crystal	symmetry	case	theory	remark	result	measured
Pb3SSe3Sn	No. 8	-	DFT (PBEsol)	-	volume 27 Å³/atom	-
ZnCd4Se5 (zinc cadmium selenide)	No. 160	-	DFT (PBEsol)	-	lowest optical phonon at the zone centre (negative if imaginary) 24.69 cm⁻¹; mean lattice thermal conductivity at 300 K 5.088 W/(m K); lattice thermal conductivity across the c axis at 300 K 5.108 W/(m K); mean lattice thermal conductivity at 300 K with a single isotope of each element 5.183 W/(m K)	-
MgZnO2 (magnesium zinc oxide)	No. 156	-	r2SCAN0	-	calculated smallest direct gap 4.568 eV	MgZnO2 (alloy, P63mc): band gap 4.5 eV (film)
Au2In3Sb (gold indium antimonide)	No. 115	-	DFT (PBEsol)	-	volume 24 Å³/atom	-
V3P	Pm-3n	-	DFT (PBEsol)	-	density of states within about 0.2 eV of the Fermi level 0.667 states/eV per atom; shear modulus (Hill average) 137.0 GPa; Young's modulus (Hill average) 343.2 GPa; elastic constant C11 423.3 GPa; elastic constant C12 135.1 GPa; elastic constant C44 132.4 GPa	-
TaZrC2	P-6	-	DFT (r2SCAN)	-	volume 14 Å³/atom	-
Al4BP5	No. 160	-	GFN1-xTB (tight binding)	-	volume 20 Å³/atom	-
RbLi2BiCl6 (rubidium lithium bismuth chloride)	No. 148	-	DFT (r2SCAN)	doubtful	hole mass (harmonic mean over directions) 3.725 m_e	-
TiPtS2Se2	P3m1	-3% uniaxial strain along [1-100]	HSE06+D3(BJ)	doubtful	calculated smallest direct gap 0.483 eV	-
CaZrIr intermetallic	No. 129	-	DFT (LDA)	-	formation energy -0.5 eV/atom	-
Mg3Sc4Rh	P4/mmm	-	DFT (r2SCAN)	doubtful	net magnetic moment 0.0 μB/atom	-
Rb2LiLuF6 (rubidium lithium lutetium fluoride)	No. 225	using the Rb2LiScF6 cell parameters	DFT (PBEsol)	-	calculated band gap 6.5 eV	-
Ni5GeSn	P4/mmm	-	r2SCAN+rVV10	-	calculated band gap 0.0 eV	-
Ta2WMoC4 (tantalum tungsten molybdenum carbide)	No. 156	-	WC	doubtful: it includes the strain energy of another functional's geometry	formation energy -0.2 eV/atom	-
Mg4SSeTe2	No. 38	-	DFT (PBEsol)	-	lowest optical phonon at the zone centre (negative if imaginary) 36.94 cm⁻¹; mean electronic relative permittivity 5.159; long-wavelength refractive index (mean over directions) 2.271	-
Cs3HO4Se	No. 215	-	DFT (PBEsol)	-	bulk modulus 20 GPa	-
ZnPbAsSb	Cc	-	optB88-vdW	-	density of states within about 0.2 eV of the Fermi level 0.107 states/eV per atom	-
ZnNi2Cu3 intermetallic	No. 191	-	hybrid DFT (HSE06)	without LO-TO splitting	highest zone-center phonon frequency 376 cm-1	-
Cd3MgSe4 (cadmium magnesium selenide)	No. 160	-	r2SCAN+rVV10	-	formation energy -0.9 eV/atom	-
BeZnSe2 (beryllium zinc selenide)	No. 33	-	DFT (PBEsol)	-	volume 19 Å³/atom	-
CaYCd2 intermetallic	No. 225	-	HSE12s+SOC	-	calculated band gap 0.0 eV	-
Hg5S2Se2Te	No. 160	-	DFT (PBEsol)	without LO-TO splitting	highest zone-center phonon frequency 257 cm-1	-
Sc4InN5 (scandium indium nitride)	No. 71	-	PBE0	-	calculated band gap 2.4 eV	-
tantalum heminitride (Ta2N)	No. 162	-	LAK	-	density of states within about 0.2 eV of the Fermi level 0.303 states/eV per atom	-
ScGe2InSe5	P3m1	-	DFT (r2SCAN)	-	density of states within about 0.2 eV of the Fermi level 0.276 states/eV per atom	-
Ba2CuZn intermetallic	No. 160	under an applied pressure of 3 GPa	DFT (PBEsol)	-	volume 30 Å³/atom	-
GaInSTe	No. 6	-2% isotropic strain within the (001) plane	DFT (LDA)	-	volume 25 Å³/atom	-
AlIn3P3Sb	No. 25	+1% isotropic strain within the (100) plane	DFT (r2SCAN)	-	lowest optical phonon at the zone centre (negative if imaginary) 63.03 cm⁻¹	-
GeSi3	No. 9	ε_[100] = -3%, uniaxial	GFN1-xTB (tight binding)	-	volume 20 Å³/atom	-
LaScNi2Al4 intermetallic	No. 38	-	DFT (r2SCAN)	-	density of states within about 0.2 eV of the Fermi level 0.588 states/eV per atom	-
Rb2InBiI6 (rubidium indium bismuth iodide)	No. 148	-3.6% isotropic strain within the (11-20) plane	DFT (PBEsol)	without LO-TO splitting	highest zone-center phonon frequency 116 cm-1	-
PSN (Pb2ScNbO6)	No. 225	using the Pb2AlNbO6 cell parameters	DFT (PBEsol)	-	lowest optical phonon at the zone centre (negative if imaginary) -191.0 cm⁻¹; mean electronic relative permittivity 7.222; long-wavelength refractive index (mean over directions) 2.687; birefringence (extraordinary less ordinary index) 0.000	-